{"formula": "BC3Ta3W", "sg": "Cmcm, No. 63", "case": "wavelength: 633, thickness: 10", "xc": "r2SCAN+rVV10, from the optical spectrum", "ω_p,intra [eV]": 5.60}
{"formula": "BaAu2H2", "sg": "P-6m2", "xc": "DFT (r2SCAN)", "atomic volume [Å³/atom]": 19.5}
{"formula": "CuO4Rb3Ti", "sg": "C2/m, No. 12", "xc": "DFT (r2SCAN)", "volumetric mass density [g/cm³]": 3.45, "energy relative to competing phases [meV/atom]": 42, "cohesive energy (E_coh) [eV/atom]": 4.52}
{"formula": "FeLiP", "sg": "P4/nmm, No. 129", "xc": "r2SCAN+rVV10", "plasmonic quality factor −ε_1/ε_2 at 633 nm": 0.00, "optical reflectivity at a wavelength of 633 nm [%]": 44}
{"formula": "Ta2Re", "sg": "P-3m1", "xc": "DFT (r2SCAN)", "√⟨v_F²⟩ [10⁵ m/s]": 7.44}
{"formula": "B2Li2Se5", "sg": "Cmme, No. 67", "experiment": "B2Li2Se5 (C2/c): volume 18.25 Å³/atom (diffraction)", "xc": "DFT (r2SCAN)", "atomic volume [Å³/atom]": 23.8}
{"formula": "O6TeW", "sg": "P312, No. 149", "xc": "DFT (r2SCAN)", "remark": "without LO-TO splitting", "highest phonon wavenumber at q = 0 (without LO–TO splitting) [1/cm]": 919}
{"formula": "PtTe", "sg": "R-3m, No. 166", "case": "pH: 7", "xc": "a Pourbaix diagram (r2SCAN+rVV10, with tabulated energies of ions and oxides)", "Gibbs free energy relative to the stable Pourbaix phases at 1.23 V and pH 7 [eV/atom]": 2.03, "fraction of atoms, not counting oxygen and hydrogen, that pass into solution or the gas phase at pH 7 and a potential of 1.23 V [%]": 50, "volume of O-bearing solid corrosion products normalized to the volume of material consumed (pH 7, 1.23 V)": 0.7}
{"formula": "Nb3O10Pb2Rb", "sg": "Pc, No. 7", "xc": "DFT (r2SCAN)", "magnetization M [μ_B/atom]": 0.00}
{"formula": "BaCaHf2O6", "sg": "P42mc, No. 105", "xc": "DFT-PBEsol", "magnetization M [μ_B/atom]": 0.00}
{"formula": "BMgO4Sb", "sg": "Pnma, No. 62", "xc": "hybrid DFT (HSE06)", "theoretical energy band gap [eV]": 4.66}
{"formula": "1212-phase Ba2CaCu2O7Tl", "xc": "r2SCAN+rVV10", "volumetric mass density [g/cm³]": 6.96, "energy relative to competing phases [meV/atom]": 21, "cohesive energy (E_coh) [eV/atom]": 4.75, "density of states at the Fermi level [per eV per atom]": 0.19}
{"formula": "antiperovskite Sc3InN", "sg": "Pm-3m", "xc": "DFT (r2SCAN)", "magnetization M [μ_B/atom]": 0.00}
{"formula": "BaNi2Ge", "sg": "P63/mmc", "xc": "DFT (r2SCAN)", "electron-phonon resistivity at 300 K [micro-ohm cm]": 20.7}
{"formula": "LuRh3", "sg": "Pm-3m, No. 221", "xc": "r2SCAN+rVV10", "atomic volume [Å³/atom]": 15.5}
{"formula": "C15 Laves phase BaPd2", "sg": "Fd-3m, No. 227", "xc": "anisotropic Eliashberg theory in PBEsol", "superconducting transition temperature from anisotropic Eliashberg theory [K]": 0.0}
{"formula": "Li2AuTiN3", "sg": "C2/m", "xc": "r2SCAN+D4", "atomic volume [Å³/atom]": 11.2}
{"formula": "AgAl2Ir3Zn2", "sg": "P4/mmm, No. 123", "xc": "DFT-PBEsol", "line resistivity at 8 nm linewidth and 300 K (square cross-section) [micro-ohm cm]": 22.0}
{"formula": "germanium diphosphide", "sg": "Pmc21, No. 26", "case": "temperature: 300, bands: hse06, carriers: holes, doping: 19", "xc": "perturbation theory (r2SCAN)", "ε_∞ (AMSET input)": 8.0}
{"formula": "CaGa2Pd2", "sg": "I4/mmm, No. 139", "case": "wavelength: 633, thickness: 10", "xc": "PBEsol, for the best-conducting or the mean polarisation", "lowest plasmon energy ħω_p (highest-conductivity or averaged polarization) [eV]": 11.47}
{"formula": "KNaNb2O6", "sg": "R3", "xc": "r2SCAN+rVV10, an upper bound", "stabilisation energy of the polar phase relative to the non-polar reference [meV/atom]": 6.9, "polarisation switching energy barrier E_b [meV/atom]": 6.9}
{"formula": "TaHSe2", "sg": "R3m", "xc": "optB86b-vdW", "magnetization M [μ_B/atom]": 0.00}
{"formula": "HgNZr3", "sg": "Pm-3m, No. 221", "xc": "DFT-PBEsol", "atomic volume [Å³/atom]": 17.6}
{"formula": "As2CuDy2", "sg": "P63/mmc, No. 194", "xc": "DFT (r2SCAN)", "volumetric mass density [g/cm³]": 8.61, "density of states at the Fermi level [per eV per atom]": 0.303}
{"formula": "Nb4C3H", "sg": "Pm-3m, No. 221", "xc": "DFT (r2SCAN)", "magnetization M [μ_B/atom]": 0.00}
{"formula": "PbLuCuSe3", "sg": "Cmcm", "xc": "DFT (r2SCAN)", "ion-clamped dielectric constant": 10.37, "lowest optical phonon frequency at Γ [1/cm]": 5, "highest zone-centre phonon wavenumber with the longitudinal-optical (LO) correction [1/cm]": 197}
{"formula": "AlMgPd", "sg": "Pnma, No. 62", "xc": "r2SCAN, from the optical spectrum", "ω_p,intra [eV]": 5.81}
{"formula": "As2Ru3Sc3Si", "sg": "P-62m, No. 189", "xc": "phonons alone in PBEsol, at 300 K", "300 K mean free path of conduction electrons [nm]": 8.1}
{"formula": "SbTeTh", "sg": "Immm, No. 71", "xc": "DFT-PBE", "atomic volume [Å³/atom]": 32.4}
{"formula": "sodium amide", "sg": "C2/m, No. 12", "experiment": "NaNH2 (orthorhombic, Fddd): density 1.39 g/cm³", "xc": "r2SCAN+rVV10", "volumetric mass density [g/cm³]": 1.79, "energy relative to competing phases [meV/atom]": 44, "cohesive energy (E_coh) [eV/atom]": 3.04}
{"formula": "titanium dioxide", "sg": "C2/m, No. 12", "experiment": "TiO2 (anatase, I41/amd): smallest direct gap 3.5 eV", "xc": "DFT-PBEsol", "theoretical smallest direct gap [eV]": 2.33}
{"formula": "KS2Sb", "sg": "C2/c, No. 15", "experiment": "band gap 1.67 eV (polycrystal, 300 K, database entry flagged as not calculated), density 3.19 g/cm³ (direct density measurement)", "xc": "hybrid DFT (HSE06)", "theoretical smallest direct gap [eV]": 2.37, "volumetric mass density [g/cm³]": 3.07, "energy relative to competing phases [meV/atom]": -37}